{"formula": "AgGaTe2", "sg": "I-42d", "case": "Ti substituting for Ag, 1 in 8", "xc": "PBEsol+DMFT", "largest long-lived d-shell local moment in the paramagnetic state [μB]": 2.499, "maximum instantaneous local moment of a d shell [μB]": 2.704}
{"formula": "Cd2HgZnTe4", "sg": "Pmm2, #25", "case": "neutral Cd antisite on the Zn site, 32-atom cell, chemical potentials of the pure elements", "xc": "HSE06", "remark": "doubtful: it includes the strain energy of another functional's geometry", "E_form [eV]": 0.04}
{"formula": "chromium tetraphosphide (CrP4)", "sg": "C2/c, #15", "case": "(001)-oriented surface, 7.9 Å thick film", "xc": "vdW-DF2", "remark": "doubtful: it includes the strain energy of another functional's geometry", "surface energy σ [J m⁻²]": 0.49}
{"formula": "MgCoGe", "sg": "P4/nmm", "case": "Ir substituting for Co, 1 in 8", "xc": "r2SCAN", "substitution energy E_sub [eV]": -0.69}
{"formula": "Co2PdNi6", "sg": "C2/m, #12", "xc": "EAM (force field)", "bulk modulus K [GPa]": 174}
{"formula": "scandium nickel borocarbide (ScNi2B2C)", "sg": "I4/mmm, #139", "case": "(100)-oriented surface, 10.0 Å thick film", "xc": "vdW-DF3-opt2", "remark": "doubtful: it includes the strain energy of another functional's geometry", "surface energy σ [J m⁻²]": 2.62}
{"formula": "NbIr2Cu", "sg": "I4/mmm, #139", "case": "(100)-oriented surface, 7.9 Å thick film", "xc": "r²SCAN+SOC", "remark": "doubtful: it includes the strain energy of another functional's geometry", "surface energy σ [J m⁻²]": 2.89}
{"formula": "Ag4In5", "sg": "C2/m, #12", "case": "Ga incorporated on the In sublattice (10-fold site), 1-in-15 replacement", "xc": "PBEsol", "length of lattice vector a [angstrom]": 10.62, "lattice constant b [angstrom]": 3.327, "c [angstrom]": 11.44, "mean dopant–neighbour distance over the 10 closest atoms [angstrom]": 2.943, "ΔV_atom/V_atom [%]": -1.647}
{"formula": "TiNb2Mn3", "sg": "P4/mmm", "case": "(110) surface, 4.2 Å film", "xc": "PBEsol", "E_vac − E_F [eV]": 4.37}
{"formula": "Sr4Mg3Zn2", "case": "(110) surface slab, approximately 8 Å thick, indexed in the ordered unit cell, with Ga on the outermost Zn sites", "xc": "PBEsol", "electronic density of states near the Fermi level (within about 0.2 eV) [states/eV per atom]": 1.067}
{"formula": "MnFe4PdNi4", "sg": "P4mm", "xc": "PBEsol", "ΔE_f [eV/atom]": 0.00}
{"formula": "ZrPbO4", "sg": "I41/a, #88", "case": "(110)-oriented surface, 3.7 Å thick film", "xc": "PBEsol", "conduction band minimum below the vacuum level [eV]": 5.62}
{"formula": "strontium tetraborate (SrB4O7)", "sg": "Pmn21, #31", "case": "H incorporated on the O sublattice (site 3 of 4), 1-in-28 replacement", "xc": "PBEsol", "remark": "doubtful: the cell isn't fully relaxed", "calculated widest band gap in the vicinity of the Fermi level [eV]": 3.965, "calculated electronic gap between occupied and empty levels [eV]": 1.112, "lab value": "undoped SrB4O7 (orthorhombic Pmn21): optical gap 10.33 eV (optical absorption edge)"}
{"formula": "WPt3Cu2", "sg": "P4/mmm, #123", "case": "(110)-oriented surface, 3.9 Å thick film", "xc": "MS-PBEl", "E_vac − E_F [eV]": 5.03}
{"formula": "CsRbIn2O2", "sg": "Cm, #8", "case": "neutral H at an interstitial site, 36 atoms per supercell", "xc": "r2SCAN", "net μ_spin per cell [μB]": 1, "largest on-site spin moment [μB]": 0.104}
{"formula": "NiAgAl3", "sg": "R3m, #160", "case": "(11-20)-oriented surface, 5.7 Å thick film", "xc": "r2SCAN", "⟨d_NN⟩ [angstrom]": 2.526, "geometric slab thickness excluding atomic radii [angstrom]": 4.231, "closest atom–atom distance [angstrom]": 2.286}